ZnMnHg4Mg2Te8 (space group #121) by r2SCAN+rVV10 → maximum spin magnetic moment on a single atom 4.542 Bohr magnetons
UPS (space group #129), (100) facet, thickness t = 5.6 Å by HISS → maximum spin magnetic moment on a single atom 2.154 Bohr magnetons
Al3Ag3Co (space group #160), (11-20) facet, thickness t = 7.1 Å by DFT-r2SCAN → maximum spin magnetic moment on a single atom 1.866 Bohr magnetons
rhombohedral perovskite NbKO3, Mn_Nb, on 1 of 7 sublattice sites by AM05 → maximum spin magnetic moment on a single atom 2.539 Bohr magnetons
MnSe2O5 (space group #15), (001) facet, thickness t = 10.2 Å by DFT (LDA) → maximum spin magnetic moment on a single atom 4.781 Bohr magnetons
GdS2 (space group #14), (001) facet, thickness t = 3.9 Å by DFT-HSE06 → maximum spin magnetic moment on a single atom 7.006 Bohr magnetons
RuBaO4 (space group #88) by DFT-r2SCAN (remark: not the ground state) → maximum spin magnetic moment on a single atom 1.108 Bohr magnetons
CrTe2I (space group #12), freestanding sheet, 2-layer stack by r2SCAN+D3(BJ) → maximum spin magnetic moment on a single atom 3.295 Bohr magnetons
D03 Fe3Ge by MGGAC → maximum spin magnetic moment on a single atom 2.704 Bohr magnetons; vs lab value: Fe3Ge (Pm-3m): ordered moment 2.2 μB (for Fe, magnetization and Mossbauer spectroscopy)
CoFe3Mn (space group #44), (010) facet, thickness t = 3.5 Å by HSEsol (remark: doubtful: the result may owe much to the strain of another method's geometry) → maximum spin magnetic moment on a single atom 3.976 Bohr magnetons
CrSbS3 (space group Pnma), (001) surface, 12.5 Å film by HSE12 → maximum spin magnetic moment on a single atom 3.032 Bohr magnetons
MnHgTe2 (space group R-3m), (11-20) surface, 3.8 Å film by HSEsol → maximum spin magnetic moment on a single atom 4.585 Bohr magnetons
NiCs2Cl5 (space group #107), (100) facet, thickness t = 14.4 Å by DFT-r2SCAN → maximum spin magnetic moment on a single atom 0.860 Bohr magnetons
SnIrMnTi (space group #216), (110) facet, thickness t = 8.7 Å by MGGAC (remark: doubtful) → maximum spin magnetic moment on a single atom 4.185 Bohr magnetons
VZnO3 (space group #62), (001) facet, thickness t = 7.5 Å by HSEsol → maximum spin magnetic moment on a single atom 1.050 Bohr magnetons
In2Co3O8 (space group #12), (110) facet, thickness t = 9.9 Å by DFT-HSE06 → maximum spin magnetic moment on a single atom 2.252 Bohr magnetons
CrKS2O8 (space group #147), N_O (4-fold site), on 1 of 24 sublattice sites by DFT-r2SCAN → maximum spin magnetic moment on a single atom 2.526 Bohr magnetons
orthorhombic BeSiN2 (space group Pna21), Mo substituting for Si, 1 in 8 by DFT-r2SCAN (remark: doubtful: the result may have an error that comes from the set-up or the analysis) → maximum spin magnetic moment on a single atom 1.111 Bohr magnetons
Ni5Cu4 (space group I4/mmm) by DFT-PBEsol (remark: doubtful) → maximum spin magnetic moment on a single atom 0.122 Bohr magnetons
Cu5Sc5O13 (space group #1) by r2SCAN+D3(BJ)-ATM → maximum spin magnetic moment on a single atom 0.595 Bohr magnetons
VTiMnSe4 (space group #1) by r2SCAN+rVV10 → maximum spin magnetic moment on a single atom 4.387 Bohr magnetons
NpOS (space group #129) by DFT-r2SCAN → maximum spin magnetic moment on a single atom 3.154 Bohr magnetons
CsYMnBr6 (space group P312) by DFT-r2SCAN → maximum spin magnetic moment on a single atom 4.622 Bohr magnetons
Pd3Pt4Fe2 (space group #12), (100) facet, thickness t = 8.2 Å by DFT-PBEsol (remark: doubtful: the result may have an error that comes from the set-up or the analysis) → maximum spin magnetic moment on a single atom 3.314 Bohr magnetons